Simulation summary

WC predicts that Al4Co2MoTi (Pmm2, No. 25) has a total magnetic moment per atom of 0.19 μ_B/atom.
DFT-LDA gives CdLi3 (Fm-3m, No. 225) (+1.5% strain along [111], no Poisson relaxation) a total energy per atom referenced to zero strain of 0.765 meV/atom and a σ_uniaxial (tensile > 0) of 0.939 GPa.
Experimentally, GeSe (orthorhombic layered, Pnma) has a smallest direct gap of 1.21 eV (300 K, photoreflectance). GW (G0W0@PBE) predicts that rhombohedral GeSe has a calculated min. direct gap of 0.584 eV.
GW (G0W0@PBE) predicts that KCsF2 (P4/mmm, No. 123) has a calculated min. direct gap of 8.283 eV.
DFT (PBEsol) predicts that CdZrO3 (Pm-3m) has a density of states N(E) averaged over approximately E_F ± 0.2 eV of 0.235 states/eV per atom, a G_Hill of 61.80 GPa, a Hill-averaged Young's modulus of 165.2 GPa, a C11 of 327.4 GPa, a C12 of 89.63 GPa and a C44 of 38.61 GPa.
Measurements on WP2 (orthorhombic Cmc2_1, Cmc21) find a = 3.164, c = 4.98 Å (powder X-ray diffraction, on the paper's own axes). Measurements on unstrained WP2 (MoP2 type, Cmc21) find a density of 9.17 g/cm³. DFT (PBE) predicts that β-WP2 (uniaxially strained by +1% along [010]) has a cell length a of 3.181 Å, a lattice parameter b of 11.33 Å, a unit-cell parameter c of 4.989 Å, a volumetric mass density of 9.081 g/cm3, a mean nearest-neighbour (NN) spacing of 2.284 Å and a minimum first-shell distance around P of 2.174 Å.
HSE06@PBE predicts that AlGaAs2 (P3m1, No. 156) has a calculated bandgap energy of 1.59 eV.
DFT (PBE) gives rhombohedral FeBiO3 (at p = 20 GPa) a change in cell volume of -13.35 %.
optB88-vdW gives RuHfPb2O6 (P4/mmm, No. 123) (remark: doubtful: it includes the strain energy of another functional's geometry) an E_form of -2.02 eV atom⁻¹.
MACE-MPA-0 (machine-learned potential) gives Bi2Ru2Ba (I4/mmm, No. 139) a C44 of 33.73 GPa, a Poisson's ratio (Voigt–Reuss–Hill average) of 0.290, a speed of sound (longitudinal, polycrystalline) of 3.237 km s⁻¹, a transverse acoustic velocity v_T in polycrystalline form of 1.759 km s⁻¹ and a Debye temperature from elastic constants of 198.5 K.
MACE-MPA-0 (machine-learned potential) predicts that Cu3Te2Se (P-6m2, No. 187) has a volume of 24.1 Å3/atom.
optB88-vdW gives TiAs (Fm-3m, No. 225) (remark: without LO-TO splitting) a highest-frequency Γ mode without LO–TO splitting of 254 cm^-1.